Simulation summary

GGA-PBE predicts that a freestanding sheet of boron nitride (BN) (+2.25% biaxial strain in its plane) has an E_strain of 27.56 meV atom⁻¹ and an average in-plane stress (tensile positive) of 7.176 N/m.

GGA-PBEsol gives Mg4Cu3O7 (space group R-3m) (remark: doubtful: it includes the strain energy of another functional's geometry) a formation enthalpy of -1.75 eV atom⁻¹.

PBE+D3(BJ) predicts that trigonal InVTe3 (space group P3m1) (-1% biaxial strain in the (0001) plane) has an electronic density of states near the Fermi level (within about 0.2 eV) of 0.641 states/eV per atom, a spin polarisation near the Fermi level of 93.96 %, a maximum local spin moment of 1.951 μB, an E_strain of 1.585 meV atom⁻¹ and an average in-plane stress (tensile positive) of -0.775 GPa.

GGA-PBE gives W2MoSi6 (space group C222) a wavenumber of the lowest-lying optical phonon at the Brillouin zone centre (negative if imaginary) of 152.8 cm^-1.

In experiments on unstrained CdS (F-43m), the volume is 24.81 Å³/atom (diffraction). r²SCAN gives zinc-blende CdS (space group F-43m) (+1% uniaxial strain along [001]) a V/N of 25.3 A^3/atom.

GGA-PBEsol gives CoNiGeSi (space group Pmc21) (+0.75% uniaxial strain along [010]) a V/N of 12.3 A^3/atom.

In the lab, K2SiF6 (Fm-3m) shows an optical gap of 9.6 eV (powder, 7.3 K, exciton peak in synchrotron VUV luminescence excitation spectrum). HSE06@PBE predicts that cubic K2SiF6 (space group Fm-3m) has a theoretical minimum direct energy gap of 9.424 eV.

HSE06 predicts that Mg2CrMoO8 (space group Amm2) (-2.25% uniaxial strain along [100]) (remark: doubtful: the run may have ended in a false, metastable or unconverged electronic or spin state) has a theoretical band gap E_g of 3.87 eV.

LDA gives MgCoO2 (space group P4/mmm) (remark: doubtful: it includes the strain energy of another functional's geometry) a formation enthalpy of -1.81 eV atom⁻¹.

Measurements on unstrained TiAl3 (phase not stated) find a band gap of 0 eV (metallic, no gap). GGA-PBE gives D022 titanium trialuminide (-2.4% uniaxial strain along [110]) a theoretical band gap E_g of 0.00 eV.

GGA-PBEsol gives tetragonal indium bismuthide (InBi) (space group P4/nmm) (-2.4% uniaxial strain along [001]) an average Fermi velocity of 6.636 10⁵ m/s, an E_strain of 1.729 meV atom⁻¹ and a uniaxial stress (+ tensile, − compressive) of -0.512 GPa.

GGA-PBE gives tetragonal PbSn4S5 (space group I4/mmm) a V/N of 25.7 A^3/atom.